At the DFT-r2SCAN level, HfNiAl [P6̄2m] shows an atomic volume of 15 Å³/atom.
At the DFT-r2SCAN level, Na₃Pb₄Sn [I4₁22] (no spin) shows an atomic volume of 28 Å³/atom.
At the DFT-r2SCAN level, perovskite SrBiO₃ shows an atomic volume of 15 Å³/atom. Measurements on SrBiO3 (P21/c) find a volume of 15.38 Å³/atom (diffraction).
At the DFT-r2SCAN level, CeNiPd₈ [P4/m] shows an atomic volume of 16 Å³/atom.